At the r²SCAN+U level, CrMnO7Sc2 (space group C2/m, no. 12) shows a largest site-resolved magnetic moment of 2.67 μB, a magnetisation μ_0M of 0.52 T and an energy advantage of parallel spin alignment over the best alternative arrangement of 10 meV per magnetic atom.
At the r²SCAN+U level, CrH2MnO4 (space group Cc, no. 9) shows a largest site-resolved magnetic moment of 3.33 μB, a magnetisation μ_0M of 0.18 T and an energy advantage of parallel spin alignment over the best alternative arrangement of -21 meV per magnetic atom.
According to DFT-r2SCAN, Gd8Mg4Ni7 (space group Amm2, no. 38) has a largest site-resolved magnetic moment of 7.15 μB, a magnetisation μ_0M of 0.00 T, a magnitude of the spin polarization at the Fermi level of 0.0 % and an energy advantage of parallel spin alignment over the best alternative arrangement of -12 meV per magnetic atom.
According to DFT-r2SCAN, U4BN4 (space group Cmcm) has a largest site-resolved magnetic moment of 1.56 μB, a magnetisation μ_0M of 0.00 T, a magnitude of the spin polarization at the Fermi level of 0.0 % and an energy advantage of parallel spin alignment over the best alternative arrangement of -7 meV per magnetic atom.
According to r²SCAN+U, O5U2 (space group C2/m, no. 12) has a largest site-resolved magnetic moment of 0.87 μB, a magnetisation μ_0M of 0.00 T and an energy advantage of parallel spin alignment over the best alternative arrangement of -5.3 meV per magnetic atom.
At the r²SCAN+rVV10 level, Cl5Fe3I (space group P31m, no. 157) shows a largest site-resolved magnetic moment of 3.50 μB, a magnetisation μ_0M of 0.00 T and an energy advantage of parallel spin alignment over the best alternative arrangement of -10 meV per magnetic atom.
At the DFT-r2SCAN level, AsNdZr (space group P4/nmm, no. 129) (remark: 4f moments left out) shows a largest site-resolved magnetic moment of 0.19 μB, a magnetisation μ_0M of 0.09 T, a magnitude of the spin polarization at the Fermi level of 13 % and an energy advantage of parallel spin alignment over the best alternative arrangement of 6 meV per magnetic atom.
At the r²SCAN+U level, Cs2F6NiPd (space group R3m, no. 160) shows a largest site-resolved magnetic moment of 1.74 μB and a magnetisation μ_0M of 0.14 T.
At the DFT-r2SCAN level, Li3MnN2 (space group Ibam, no. 72) shows a largest site-resolved magnetic moment of 3.21 μB and a magnetisation μ_0M of 0.79 T.
According to r²SCAN+U, LiSr2NiO4 (space group I4/mmm) has a largest site-resolved magnetic moment of 0.88 μB, a magnetisation μ_0M of 0.00 T and an energy advantage of parallel spin alignment over the best alternative arrangement of -2 meV per magnetic atom.
At the DFT-r2SCAN level, AsMnTl (space group P4/nmm, no. 129) shows a largest site-resolved magnetic moment of 3.89 μB, a magnetisation μ_0M of 0.00 T, a magnitude of the spin polarization at the Fermi level of 0.0 % and an energy advantage of parallel spin alignment over the best alternative arrangement of -364.5 meV per magnetic atom.
According to DFT-r2SCAN, Cl6LiMoRb2 (space group R3, no. 146) (remark: the magnetic order is undecided) has a largest site-resolved magnetic moment of 2.03 μB, a magnetisation μ_0M of 0.04 T and an energy advantage of parallel spin alignment over the best alternative arrangement of -98 meV per magnetic atom.
According to DFT-r2SCAN, Ni3PtRh5 (space group Cmmm, no. 65) (remark: the magnetic order is undecided) has a largest site-resolved magnetic moment of 0.88 μB, a magnetisation μ_0M of 0.40 T, a magnitude of the spin polarization at the Fermi level of 28 % and an energy advantage of parallel spin alignment over the best alternative arrangement of 1 meV per magnetic atom.
According to DFT-r2SCAN, LiCr2F6 (space group C2/c) has a largest site-resolved magnetic moment of 3.11 μB, a magnetisation μ_0M of 0.82 T and an energy advantage of parallel spin alignment over the best alternative arrangement of 3 meV per magnetic atom.
At the DFT-r2SCAN level, ThIr2As2 (space group P4/nmm) (remark: the magnetic order is undecided) shows a largest site-resolved magnetic moment of 0.40 μB, a magnetisation μ_0M of 0.00 T, a magnitude of the spin polarization at the Fermi level of 0.0 % and an energy advantage of parallel spin alignment over the best alternative arrangement of -2 meV per magnetic atom.
Experiment gives Li2MnO3 (C2/m) an ordered moment of 2.345 μB (for Mn, 6 K, neutron powder diffraction). At the DFT-r2SCAN level, Li2MnO3 (space group Immm, no. 71) shows a largest site-resolved magnetic moment of 2.48 μB, a magnetisation μ_0M of 0.00 T and an energy advantage of parallel spin alignment over the best alternative arrangement of -50 meV per magnetic atom.